Ag2 Ba1 S4 Sn1 [I222], -0.5% biaxial strain in the (001) plane | WC | hole effective mass mh* harmonically averaged over directions 0.424 m0
AlSb [F-43m], on the lattice of GaSb | DFT (PBEsol) | nearest-neighbor distance averaged over all atoms 2.646 Å | mean distance d_avg of the 4 nearest atoms from the Al site 2.646 Å
C2 Si1 Ti1 [P63mc] | r2SCAN meta-GGA | enthalpy of formation -0.28 eV per atom
InGaSe3 [R32] | HSE06+D3(BJ)-ATM | calculated energy band gap 0.00 eV
Si6 Ta1 W2 [C2/m] | LAK | calculated energy band gap 0.00 eV
Li1 Na1 Sc2 Te4 [P4/mmm] | rev-vdW-DF2 | enthalpy of formation -1.12 eV per atom
MnPBr [Pca21], spins ferromagnetic | AM05 | magnetic moment per atom 0.34 μ_B/atom
Ag1 Cu1 O1 [Cmme], +1% uniaxial strain along [001] | DFT (PBEsol) | volume 14.7 Å³/atom
In3 P1 Sb2 [I-4m2] | SevenNet-0 (machine-learned potential) | lowest Γ-point phonon frequency excluding acoustic modes (imaginary reported as negative) 40.91 cm^-1
ordered BeSe0.75S0.25 [P-43m], -3% biaxial strain in the (111) plane, other dimensions held | PET-OMat-S (machine-learned potential) (remark: without LO-TO splitting) | maximum zone-center phonon frequency (no LO-TO splitting) 647 cm^-1
SnBr2 [Pnma], -3.6% biaxial strain in the (001) plane | GLLB-SC | calculated energy band gap 3.71 eV; vs measured: unstrained SnBr2 (Pnma): band gap 3.4 eV (powder, 300 K, diffuse reflectance)
As3 H2 Na1 O9 [P-1], -0.5% biaxial strain in the (001) plane | r2SCAN+rVV10 | calculated minimum direct band gap 3.398 eV
Al4 N1 P3 [P-43m] | SevenNet-l3i5 (machine-learned potential) | G_Hill 35.88 GPa | Young's modulus E in the Hill approximation 96.60 GPa | c11 135.4 GPa | c12 89.33 GPa | c44 48.30 GPa | Poisson's ratio νH in the Hill approximation 0.346
WNbTe4, sheet | r2SCAN meta-GGA | work function 5.07 eV
Al1 Ga1 In4 P6 [Cm] | DFT (PBEsol) | hole effective mass mh* harmonically averaged over directions 0.174 m0
Ga4 S1 Se2 Te1 [P3m1] | HSE06@PBE | calculated minimum direct band gap 0.937 eV